First-principles data

When HgPbSTe (R3m) is calculated with B3PW91, the calculated band gap is 0.8 eV.
We ran DD-RSH-CAM on H8NC3Cl (#14) (+1.2% axial strain in the [010] direction) and found that its calculated band gap is 9.3 eV.
We ran MACE-MPA-0 (machine-learned potential) on Au2CuIn (#123) and found that its bulk modulus K is 105 GPa.
When paramontroseite vanadium dioxide (-2% axial strain in the [001] direction) is calculated with r2SCAN meta-GGA, the V/N is 10 Å³/atom. As measured, unstrained VO2 (Pnma) has a volume of 11.21 Å³/atom (diffraction).
We ran PBEsol+DMFT on CrMnIrNi (#47) (remark: not the ground state) and found that its long-time d-shell moment in the paramagnet (maximum over sites) is 1.280 Bohr magnetons, its largest instantaneous d-shell moment m_inst is 2.382 Bohr magnetons and its mass enhancement m*/m is 2.039.
We ran SevenNet-l3i5 (machine-learned potential) on BiScO3 (Pcca) and found that its V/N is 16 Å³/atom. Experimentally, BiScO3 (C2) has a volume of 13.73 Å³/atom (diffraction).
We ran r2SCAN meta-GGA on Ba2CuFeO3S (#129) (under biaxial strain of -3.6% in the (100) plane) and found that its calculated band gap is 0.0 eV.
When zinc telluride (#181) is calculated with vdW-DF2, the V/N is 30 Å³/atom. When ZnTe (F-43m) is measured, the volume is 28.22 Å³/atom (diffraction).
We ran r²SCAN+SOC on Pt5Cu (#189) and found that its density of states within about 0.2 eV of the Fermi energy is 1.473 states/eV per atom.
We ran r2SCAN meta-GGA on Sn3Mg2Se2Te3 (Immm) (-0.75% biaxial strain in the (001) plane) and found that its V/N is 28 Å³/atom.
When LaAuS2 (#58) is calculated with HSE06 hybrid DFT, the calculated minimum vertical band gap is 2.480 eV.
When MgZn4O5 (Immm) is calculated with MS0, the calculated minimum vertical band gap is 1.674 eV. When Zn0.8Mg0.2O (alloy, Fm-3m) is measured, the smallest direct gap is 4.73 eV (film, abstract says band gap).